First-principles data

Hf2SnSiO8 (I-4m2) was studied in r²SCAN, where its lattice constant a equals 6.679 Å and its lattice constant c equals 6.377 Å.

AgTlSe (Pnma) was studied in GGA-PBE, where its lattice constant a equals 8.467 Å, its lattice constant b equals 4.694 Å, its lattice constant c equals 7.667 Å, its density equals 8.528 g/cm³, its mean distance to the nearest neighbour equals 2.890 Å and its shortest distance between two atoms equals 2.693 Å. Experimentally, it has a = 7.476, b = 4.638, c = 8.69 Å (on the paper's own axes) and a density of 8.93 g/cm³ (TiNiSi type, X-ray diffraction).

WSeTe (P63mc) was studied in rVV10, where its lattice constant a equals 3.473 Å and its lattice constant c equals 13.69 Å.

Within GGA-PBEsol, HfZr3C4 (P4/mmm) is found to have a lattice constant a of 3.292 Å and a lattice constant c of 9.307 Å.

A sulfur atom occupying a nitrogen lattice site in Ti2InN (P63/mmc) (1 out of 8) was studied in GGA-PBEsol, where its lattice constant a equals 3.095 Å, its lattice constant c equals 13.93 Å, its mean distance from the doped site to its 6 nearest neighbours equals 2.263 Å and its change in volume per atom equals 3.037 %.

C substituting for N in rock-salt ScN (Fm-3m) (1 in 16) was studied in GGA-PBE, where its lattice constant a equals 4.521 Å, its mean distance from the doped site to its 6 nearest neighbours equals 2.277 Å and its change in volume per atom equals 0.757 %.

Within GGA-PBEsol, a phosphorus atom occupying an oxygen lattice site (site 2 of 3) in aluminum oxide (R3m) (1 out of 21) is found to have a lattice constant a of 3.077 Å, a lattice constant c of 17.63 Å, a mean distance from the doped site to its 4 nearest neighbours of 2.296 Å and a change in volume per atom of 5.894 %.

SnGe5N8 (R-3m) was studied in LDA, where its lattice constant a equals 5.867 Å and its lattice constant c equals 14.49 Å.

A tin atom occupying an aluminum lattice site in Ga2AlAsSb2 (P3m1) (1 out of 4) was studied in r²SCAN, where its lattice constant a equals 4.286 Å, its lattice constant c equals 10.46 Å, its mean distance from the doped site to its 4 nearest neighbours equals 2.761 Å and its change in volume per atom equals 2.428 %.

Within GGA-PBE, a (010)-oriented slab of NbMn (approximately 11 Å thick, {110} in cubic notation) is found to have a lattice constant a of 3.152 Å, a lattice constant b of 4.109 Å, a mean distance to the nearest neighbour of 2.573 Å and a height between the outermost atoms of 9.247 Å.

Within GGA-PBEsol, a bromine atom occupying a selenium lattice site (8-fold site) in Cu3Se2 (Cmm2) (1 out of 12) is found to have a lattice constant a of 5.330 Å, a lattice constant b of 5.590 Å, a lattice constant c of 5.570 Å, a mean distance from the doped site to its 8 nearest neighbours of 2.870 Å and a change in volume per atom of 1.870 %.

Within r²SCAN, MgScGaO4 (Imma) is found to have a lattice constant a of 5.995 Å, a lattice constant b of 6.132 Å and a lattice constant c of 8.534 Å.

Within GGA-PBE, BaZnBO3F (P-6) is found to have a lattice constant a of 5.111 Å, a lattice constant c of 4.355 Å, a density of 4.727 g/cm³, a mean distance to the nearest neighbour of 1.789 Å and a mean distance from Zn to its 5 nearest neighbours of 2.054 Å. In experiments on it, a = 5.066, c = 4.28 Å (diffraction).

Within GGA-PBEsol, a niobium atom occupying a zirconium lattice site (site 1 of 2) in Zr3HfO8 (Pmm2) (1 out of 6) is found to have a lattice constant a of 3.573 Å, a lattice constant b of 7.145 Å, a lattice constant c of 5.148 Å, a mean distance from the doped site to its 4 nearest neighbours of 2.007 Å and a change in volume per atom of -0.607 %.

Within GGA-PBEsol, Ba3LaAs2 (Immm) is found to have a lattice constant a of 4.653 Å, a lattice constant b of 4.950 Å, a lattice constant c of 17.43 Å, a density of 5.795 g/cm³, a mean distance to the nearest neighbour of 3.257 Å and a shortest distance between two atoms of 3.203 Å.

Within GGA-PBEsol, Zr2Ti3 (Cm) is found to have a lattice constant a of 10.97 Å, a lattice constant b of 3.043 Å and a lattice constant c of 11.43 Å.

Within GGA-PBE, TaTiO4 (Cmmm) is found to have a lattice constant a of 6.678 Å, a lattice constant b of 6.815 Å, a lattice constant c of 3.022 Å, a density of 7.072 g/cm³, a mean distance to the nearest neighbour of 2.018 Å and a shortest distance between two atoms of 2.011 Å.

Within GGA-PBEsol, a rhenium atom occupying a molybdenum lattice site in rhombohedral molybdenum diboride (dopant: Re, 12.5%) is found to have a lattice constant a of 3.001 Å, a lattice constant c of 20.75 Å, a mean distance from the doped site to its 10 nearest neighbours of 2.327 Å and a change in volume per atom of -0.367 %.

Within GGA-PBEsol, β-diantimony tetroxide is found to have a lattice constant a of 12.09 Å, a lattice constant b of 4.881 Å, a lattice constant c of 5.412 Å, a density of 6.621 g/cm³, a mean distance to the nearest neighbour of 2.012 Å and a β of the conventional cell of 104.9 °. In experiments on it, a = 12.057, b = 4.835, c = 5.384 Å (single crystal, single-crystal X-ray diffraction, on the paper's own axes). In experiments on SbO2 (cervantite, Pna21), the density is 6.64 g/cm³ (synthetic).

Sn substituting for Ga in InGaS2 (P-6m2) (1 in 8) was studied in PBE+D3(BJ), where its lattice constant a equals 3.764 Å, its lattice constant c equals 15.67 Å, its mean distance from the doped site to its 4 nearest neighbours equals 2.570 Å and its change in volume per atom equals 1.310 %.

S substituting for N (next to 2 Mo and 4 Ti) in Ti4MoN5 (C2/m) (1 in 15) was studied in GGA-PBEsol, where its lattice constant a equals 10.04 Å, its lattice constant b equals 3.011 Å, its lattice constant c equals 7.447 Å, its mean distance from the doped site to its 6 nearest neighbours equals 2.366 Å and its change in volume per atom equals 3.869 %.

Within LDA, HfTiC2 (R-3m) is found to have a lattice constant a of 3.139 Å and a lattice constant c of 15.30 Å.

Within LDA, WMoSi4 (Cmmm) is found to have a lattice constant a of 4.497 Å, a lattice constant b of 7.775 Å, a lattice constant c of 4.497 Å, a density of 8.283 g/cm³, a mean distance to the nearest neighbour of 2.574 Å and a shortest distance between two atoms of 2.565 Å.

Within r²SCAN, a zinc atom occupying an aluminum lattice site in GaAlPAs (Pmm2) (dopant: Zn, 12.5%) is found to have a lattice constant a of 3.928 Å, a lattice constant b of 3.933 Å, a lattice constant c of 5.566 Å, a mean distance from the doped site to its 4 nearest neighbours of 2.398 Å and a change in volume per atom of -0.238 %.

Within PBE+D3(BJ), Sb2Se3 (Pnma) is found to have a lattice constant a of 11.68 Å, a lattice constant b of 3.989 Å, a lattice constant c of 11.31 Å, a density of 6.056 g/cm³, a mean distance to the nearest neighbour of 2.692 Å and a mean spacing of the layers of 5.838 Å. In the lab, it shows a = 11.68 Å (300 K, on the paper's own axes) and a density of 5.81 g/cm³ (orthorhombic, 298 K).

Within GGA-PBE, a (001)-oriented slab of germania (thickness ≈ 7 Å) is found to have a lattice constant a of 6.344 Å, a lattice constant b of 6.344 Å, a mean distance to the nearest neighbour of 1.851 Å and a height between the outermost atoms of 6.189 Å.

CrWN2 (Pmm2) was studied in GGA-PBE (remark: doubtful), where its lattice constant a equals 2.764 Å, its lattice constant b equals 2.799 Å, its lattice constant c equals 4.818 Å, its density equals 11.75 g/cm³, its mean distance to the nearest neighbour equals 2.111 Å and its mean distance from W to its 6 nearest neighbours equals 2.140 Å.

Within r²SCAN, Zn substituting for Tl in Tl3SbTe3 (R3m) (16.7% Zn) (remark: doubtful) is found to have a lattice constant a of 10.99 Å.

ZrSb (P213) was studied in GGA-PBEsol, where its lattice constant a equals 5.614 Å, its density equals 7.995 g/cm³, its mean distance to the nearest neighbour equals 2.919 Å and its shortest distance between two atoms equals 2.919 Å.

Within PBE+D3(BJ), a phosphorus atom occupying a tellurium lattice site (site 4 of 4) in WMoTe4 (P21/m) (dopant: P, 3.12%) is found to have a lattice constant a of 6.291 Å, a lattice constant b of 3.470 Å, a lattice constant c of 13.42 Å, a mean distance from the doped site to its 3 nearest neighbours of 2.467 Å and a change in volume per atom of -0.364 %.

Within GGA-PBEsol, an yttrium atom occupying a zirconium lattice site in Sr2ZrTiO6 (I4/m) (1 out of 4) is found to have a lattice constant a of 5.682 Å, a lattice constant c of 8.054 Å, a mean distance from the doped site to its 6 nearest neighbours of 2.188 Å and a change in volume per atom of 1.892 %.

Within GGA-PBEsol, Sn2GeSiO8 (Pm) is found to have a lattice constant a of 4.503 Å, a lattice constant b of 3.015 Å and a lattice constant c of 9.169 Å.